DFT results

At the r2SCAN+rVV10 level, Pt3Sn2Sb (space group Cmcm) shows a formation energy from the elements of -0.56 eV atom⁻¹.
According to r2SCAN, magnesium oxide has a largest eigenvalue of κ_lat (r2SCAN, phonon BTE, T = 300 K) of 58.11 W/mK and a ratio of lattice thermal conductivity to coefficient of linear thermal expansion at 300 K (r2SCAN) of 5.42 MW/m.
At the r2SCAN+rVV10 level, ZnIn (space group #194) shows a plasma frequency ω_p along a of 8.61 eV, an unscreened plasma frequency along b of 8.61 eV, a c-axis plasma energy ħω_p of 7.88 eV and a maximum directional plasma frequency ω_p,max of 8.61 eV.
At the r2SCAN level, Ti3SiC3 (space group P63mc) shows a net spin moment of 0.00 μB per atom.
In the lab, BaFeO3 (cubic perovskite, Pm-3m) shows a saturation moment per atom of 0.7 μB (powder, in a saturating field, magnetisation). At the r2SCAN level, BaFeO3 (space group #139) shows a net spin moment of 0.80 μB per atom.
According to DD-RSH-CAM with spin-orbit coupling, Ag2AlBSe4 (space group I-4) has a calculated excess of the smallest direct bandgap over the fundamental bandgap at the DD-RSH-CAM level of 0.00 eV.
According to r2SCAN, RhSn (space group #191) has a density of 9.49 g/cc, a signed distance to the hull of all other phases (positive above) of 18 meV atom⁻¹, a cohesive energy of 4.82 eV atom⁻¹ and an electronic DOS g(E_F) of 0.27 per eV per atom.
According to Boltzmann equation in r2SCAN, with Ga's mass set to 27, MgGa2SiP4 (space group #121) (temperature: 300, mass of: Ga, mass: 27.0) has a κ_l,avg (300 K, BTE, r2SCAN, mass of one element modified) of 41.57 W/mK, a largest eigenvalue of κ_lat (r2SCAN, phonon BTE, T = 300 K, one element's mass altered) of 42.32 W/mK, a lowest directional κ_L at 300 K (r2SCAN, phonon BTE, mass of one element altered) of 40.07 W/mK, a ratio of maximum to minimum directional lattice thermal conductivity at 300 K from the Boltzmann transport equation with r2SCAN and an altered atomic mass for one element of 1.06, an orientationally averaged lattice thermal conductivity κ_l at 300 K with monoisotopic elements and mass substitution on one species (Peierls–Boltzmann equation, r2SCAN) of 42.66 W/mK and an average phonon linewidth-to-frequency ratio at 300 K from the r2SCAN Boltzmann transport equation with the mass of one element modified of 0.40 %.
According to HSE06, Na2Pd3PtSe6 (space group #164) has a calculated lowest direct bandgap of 1.65 eV.
According to r2SCAN with the gap of HSE06, with independent particles, Ge3SiO4Se4 (space group #81) has a k (film, λ = 193 nm) of 1.38 and a film refractive index at 193 nm of 2.38.
According to HSE06, RbB2PO6 (space group #33) (temperature: 300) has a HSE06 lattice thermal conductivity κ_lat in the c direction at 300 K from the phonon Boltzmann equation of 2.93 W/mK.
According to r2SCAN, Mg13Se7S6 (space group #148) has a density of 3.54 g/cc, a signed distance to the hull of all other phases (positive above) of 18 meV atom⁻¹ and a cohesive energy of 3.77 eV atom⁻¹.
According to r2SCAN, the (01-12) surface of Li2In3Sn3 (space group P-3m1) has a WF of 3.83 eV.
At the r2SCAN level, LiCu2Mn6Te9 (space group #156) shows a V/N of 24.6 Å³ per atom.
At the r2SCAN with independent particles and HSE06's gap, at long wavelengths level, Pb4Lu2O7 (space group #45) shows a Δn(ω→0) in the IPA of 0.021 and a long-wavelength refractive index (IPA) of 2.23.
At the HSE06+D3 level, CdAu2SiTe4 (space group #121) shows a calculated lowest direct bandgap of 0.53 eV, a bandgap calculated with spin–orbit coupling (SOC) of 0.32 eV, a density of 7.40 g/cc and a signed distance to the hull of all other phases (positive above) of 62 meV atom⁻¹.